DFT results

Crystal  Symmetry  Case  Theory  Remark  Result  measured
MgHf2Ni4Al  P312  -  PET-OMat-S (machine-learned potential)  -  bulk modulus B$_{0}$ 137 GPa  -
Fe$_{2}$AlB$_{2}$ MAB phase  -  spins parallel  MS-B86bl  -  magnetization M 0.58 μB/atom  Fe2AlB2 (orthorhombic Fe2AlB2 type, Cmmm): saturation moment per atom 0.5 μB (powder, SQUID magnetometry)
Ta2Ru  C2/m  +1.2% uniaxial strain along [100]  r2SCAN  -  largest Ru–ligand distance in the first coordination shell 3.316 Å; average lateral strain -0.380 %  -
Mo3Ru4Zn  R-3m  -  PBEsol  -  formation energy from the elements 0.13 eV/atom  -
VCr2AlB4  Pmmm  -  HSE06  -  average volume per atom 8.6 Å³/atom  -
intermetallic FePtCu$_{2}$  I$\bar{4}$m2  -  PBEsol+SOC  -  density of states within about 0.2 eV of the Fermi energy 0.768 states/eV per atom; largest local spin magnetic moment μ$_{spin}$ 2.877 Bohr magnetons; maximum absolute site-resolved orbital moment m$_{orb}$ 0.074 Bohr magnetons  -
RbScS$_{2}$ (rubidium scandium sulfide)  P6$_{3}$/mmc  -  PBEsol  -  hole conductivity effective mass (directional harmonic mean) 0.564 m_0  -
intermetallic Ba$_{4}$Mg$_{4}$AlGa$_{3}$  I4mm  +1.5% uniaxial strain along [110]  MS0  -  calculated band-gap energy 0.00 eV  -
TaPt3  Fm-3m  -  r2SCAN+SOC  -  density of states within about 0.2 eV of the Fermi energy 0.657 states/eV per atom; average v$_{F}$ 4.550 10⁵ m/s  -
intermetallic TiTaFeCo  F$\bar{4}$3m  -3% biaxial strain in the (001) plane  r2SCAN  -  magnetization M 0.46 μB/atom  -
ZrCo2Al  Pm-3m  -  PBEsol  -  max. Γ phonon freq. (computed cell) 327.7 cm^-1; VRH Poisson's ratio 0.335; longitudinal sound speed in the polycrystalline material 5.694 km s⁻¹; polycrystalline transverse sound velocity 2.834 km s⁻¹; Debye temperature from elastic wave velocities 397.0 K  -
As$_{4}$Te$_{3}$S$_{3}$  Cm  +1.2% biaxial strain in the (001) plane  r2SCAN+D4  -  hole conductivity effective mass (directional harmonic mean) 0.715 m_0  -
CsRbCd2Bi2  P4mm  -  PET-MAD-S 1.6 (machine-learned potential)  -  elastic modulus C$_{44}$ 7.58 GPa; VRH Poisson's ratio 0.253; longitudinal sound speed in the polycrystalline material 2.167 km s⁻¹; polycrystalline transverse sound velocity 1.246 km s⁻¹; Debye temperature from elastic wave velocities 122.8 K  -
K$_{4}$CuCl$_{5}$ (potassium copper chloride)  R3m  -  HSE06  -  calculated band-gap energy 3.15 eV  -
AlGaP$_{2}$Te$_{4}$Se$_{4}$  P1  -0.5% uniaxial strain along [100]  HSE06  doubtful  hole conductivity effective mass (directional harmonic mean) 0.486 m_0  -
SrGeSb$_{2}$O$_{8}$  C2/m  -  MACE-MPA-0 (machine-learned potential)  -  formation energy from the elements -1.75 eV/atom  -
La4Ni4Ge2AsP  Imm2  -  r2SCAN  -  cell parameter a 4.105 Å; length of lattice vector b 16.80 Å; c-axis lattice parameter 7.141 Å; theoretical density 7.023 g/cm³; average nearest-neighbour interatomic distance 2.604 Å; shortest P–neighbor distance in the first coordination shell 2.293 Å  -
C$_{14}$H$_{12}$Cl$_{6}$Si$_{2}$  P$\bar{1}$  +1.5% biaxial strain in the (001) plane  HSE06+D3  -  average volume per atom 13.9 Å³/atom  unstrained C14H12Cl6Si2 (P-1): volume 13.78 Å³/atom (293 K, diffraction)
ZnIrBr6  P-3  -  r2SCAN  -  density of states within about 0.4 eV of the Fermi energy 0.668 states/eV per atom  -
UPt2In  I4/mmm  -  PBEsol  -  formation energy from the elements -0.49 eV/atom  -
In$_{8}$Bi$_{2}$AsP$_{3}$  Pm  -  HSE06  -  density of states within about 0.4 eV of the Fermi energy 0.309 states/eV per atom  -
CClN  R3m  -  rVV10  -  formation energy from the elements 0.22 eV/atom  -
TiPd$_{2}$CoSi$_{4}$ (titanium palladium cobalt silicide)  Pm  -  r2SCAN  -  calculated band-gap energy 0.00 eV  -
MgMoN$_{2}$ (magnesium molybdenum nitride)  R$\bar{3}$m  on the lattice of MgTiN2  r2SCAN+D3(BJ)  -  calculated band-gap energy 0.00 eV  -
intermetallic HfAuZn$_{4}$  P6/mmm  -  HSE12  -  calculated band-gap energy 0.00 eV  -
Ba$_{3}$SrFe$_{2}$Se$_{9}$ (barium strontium iron selenide)  P3m1  -  WC  not the ground state; doubtful: it includes the strain energy of another functional's geometry  formation energy from the elements -1.11 eV/atom  -
KAuSe  P4/nmm  -  MS2  -  calculated band-gap energy 0.00 eV  -
intermetallic WPd$_{3}$Cu$_{2}$  P4/mmm  -2% biaxial strain in the (001) plane  PBEsol  -  average volume per atom 13.5 Å³/atom  -
Mo2Re2S7Se  P3m1  at 0.5 GPa  LDA  -  density of states within about 0.4 eV of the Fermi energy 0.488 states/eV per atom  -
intermetallic Ba$_{4}$Co$_{2}$AuZn  P$\bar{6}$m2  on the lattice of Ba4Rh2AuZn  HSE06  -  density of states within about 0.2 eV of the Fermi energy 0.786 states/eV per atom; spin polarization ratio near the Fermi energy -24.90 %; largest local spin magnetic moment μ$_{spin}$ 2.297 Bohr magnetons  -
Sn$_{3}$Sb$_{2}$Se$_{3}$Te$_{3}$  C2/m  -  PBEsol  -  density of states within about 0.4 eV of the Fermi energy 0.343 states/eV per atom  -
intermetallic BaAg$_{2}$Ga  R$\bar{3}$m  -  PBEsol  -  density of states within about 0.2 eV of the Fermi energy 0.554 states/eV per atom; average v$_{F}$ 5.697 10⁵ m/s  -